DFT results

| crystal | space group | case | theory | volume [Å³ per atom] | expt. |
|---|---|---|---|---|---|
| Nb2Co2SiGe | P-4m2 | - | MS-PBEl | 15 | - |
| Sn$_4$H$_6$Cl$_{10}$Si$_4$ | P-1, No. 2 | - | rVV10 | 24 | - |
| CuAgSi$_4$P$_6$ | Cm, No. 8 | - | SevenNet-0 (machine-learned potential) | 19 | - |
| YSc2InN | P4/mmm | - | GGA-PBEsol | 19 | - |
| Ga6NP5 | P3m1 | -1% biaxial strain in the (0001) plane | PET-OMat-S (machine-learned potential) | 19 | - |
| Mg$_2$GeO$_4$ (magnesium orthogermanate) | I4/mmm, No. 139 | under 16 GPa | vdW-DF-cx | 10 | Mg2GeO4 (Fd-3m) at ambient pressure: volume = 10.01 Å³/atom (diffraction) |
| ordered Si$_{0.125}$Ge$_{0.875}$ | P-4m2, No. 115 | uniaxially strained by -3% along [001] | Tersoff (force field) | 22 | - |
| Li$_2$MgBr$_4$ | Cmmm, No. 65 | uniaxially strained by +0.8% along [010] | DFT-LDA | 22 | - |